How well do first-principles methods describe L21 ThAu2In?

Lattice constant a: calculated: r2SCAN 7.145 Å | expt.: 7.07 Å (diffraction)
Volume: calculated: PBEsol 22.11 Å³/atom; r2SCAN 22.8 Å³/atom; PBE 23.18 Å³/atom; PET-OMat-S (machine-learned potential) 23.14 Å³/atom; r2SCAN+rVV10 22.45 Å³/atom | expt.: 22.09 Å³/atom (diffraction)